Computed values

HSE06 gives Ba3Lu4O9 [R3, #146] a calculated energy gap of 5.0 eV. As measured, it has a band gap of 5.64 eV (powder, diffuse reflectance).

PBEsol gives SrO2 (strontium dioxide) [Cmcm, #63] (+0.75% [001] uniaxial strain) a V/N of 17 Å³ per atom. Experimentally, unstrained SrO2 (I4/mmm) has a volume of 13.76 Å³/atom (diffraction).

r2SCAN gives Sn4SiGe5 [Cm, #8] a calculated density of 5.313 g cm⁻³, a mean nearest-neighbour distance of 2.527 angstrom, a lattice parameter a of 21.96 angstrom, a lattice parameter b of 4.246 angstrom, a c-axis length of 6.029 angstrom and an angle β between the conventional lattice vectors a and c of 105.7 °.

MACE-MPA-0 (machine-learned potential) predicts that Mg2Hg5S7 [R3m, #160] has a c44 of 13.61 GPa, a Poisson's ratio (Hill) of 0.358, a longitudinal sound velocity vl (polycrystalline) of 3.510 km s⁻¹, a transverse acoustic velocity vT in polycrystalline form of 1.650 km s⁻¹ and a Debye temperature from elastic constants of 186.6 K.

PBEsol gives Mg2PtAg [Cmmm, #65] (remark: doubtful: it relaxed to a cell whose proportions differ from the given one's by over 8%; without LO-TO splitting) a highest Γ-point phonon frequency of 282 1/cm.

optB88-vdW gives In3GaTeSe3 [Pm, #6] a me* of 0.25 m_e.

r2SCAN predicts that Rb2YSbTe4 [P2/m, #10] (cell parameters taken from K2YSbTe4) has a static dielectric constant of 26.

HSE06 predicts that Cs2LiAlCl6 [Fm-3m, #225] (+2.25% (111) biaxial strain) has a lowest optical-branch frequency at the BZ center (negative for an imaginary mode) of -102.2 1/cm.

r2SCAN predicts that ZnTlAsSe [R3m, #160] has a lowest optical-branch frequency at the BZ center (negative for an imaginary mode) of 38.75 1/cm.

r2SCAN+SOC predicts that Hf7TiN4 [Imm2] has an E_f of -1.3 eV/atom.

PBEsol predicts that NbOsAs [F-43m, #216] has a lowest optical-branch frequency at the BZ center (negative for an imaginary mode) of 199.8 1/cm, a mean phonon thermal conductivity κph at a temperature of 300 K of 29.84 W m-1 K-1 and a κl,avg (300 K, no isotope scattering) of 30.21 W m-1 K-1.

r2SCAN gives In6N2P3As [P3m1, #156] a calculated density of 5.432 g cm⁻³, a mean nearest-neighbour distance of 2.382 angstrom, a lattice parameter a of 3.985 angstrom, a c-axis length of 19.67 angstrom and an average distance from the In site to the atoms in its nearest-neighbour shell of 2.447 angstrom.

LDA (VWN)+SOC predicts that Pb2TeCl2 [R-3m, #166] has a calculated smallest direct gap of 1.148 eV.

PET-MAD-S 1.6 (machine-learned potential) predicts that HfZn2Ge [P4/mmm] has a c44 of 56.24 GPa, a Poisson's ratio (Hill) of 0.269, a longitudinal sound velocity vl (polycrystalline) of 4.374 km s⁻¹, a transverse acoustic velocity vT in polycrystalline form of 2.458 km s⁻¹ and a Debye temperature from elastic constants of 323.0 K.

PBEsol gives Ti3Zn2Ga [Cmmm, #65] (remark: without LO-TO splitting) a highest Γ-point phonon frequency of 276 1/cm.

r2SCAN predicts that CaPtSiGe2 [I4mm] (+2.4% biaxial strain in the (110) plane) has a calculated energy gap of 0.0 eV.

DSH gives In3Al3Sb2As4 [P3m1, #156] (-1% (11-20) biaxial strain) a calculated energy gap of 1.0 eV.

PBEsol+U predicts that CsNdS2 [P63/mmc, #194] (-3% (0001) biaxial strain) has a largest on-site spin moment of 2.961 μB, a total energy per atom referenced to zero strain of 14.85 meV per atom and a direction-averaged in-plane stress σip (positive for tension) of -2.750 GPa.

LC-ωPBE predicts that Al4Sb3As [P-43m, #215] (remark: doubtful: it includes the strain energy of another functional's geometry) has an excess enthalpy over a mechanical mixture of F-43m AlAs and F-43m AlSb of 27.89 meV per atom.

HSE06 gives LiZn2ScO4 [I-42m, #121] (cell parameters taken from LiZn2AlO4) a calculated energy gap of 4.7 eV.

GLLB-SC predicts that Al3NAs2 [I-4m2, #119] (-1.5% [110] uniaxial strain) has a calculated energy gap of 1.0 eV.

HSE06 gives MgSc3Ru2 [P4/mmm, #123] (remark: without LO-TO splitting) a highest Γ-point phonon frequency of 328 1/cm.

r2SCAN predicts that InAlSb2 [P-4m2, #115] (+0.8% (001) biaxial strain) has a lowest optical-branch frequency at the BZ center (negative for an imaginary mode) of 40.16 1/cm.

PBEsol gives Li2Be2PSb [P4mm, #99] a c13 of 22.72 GPa, a c33 of 90.42 GPa, a c44 of 32.98 GPa, a Poisson's ratio (Hill) of 0.285, a longitudinal sound velocity vl (polycrystalline) of 5.126 km s⁻¹ and a transverse acoustic velocity vT in polycrystalline form of 2.810 km s⁻¹.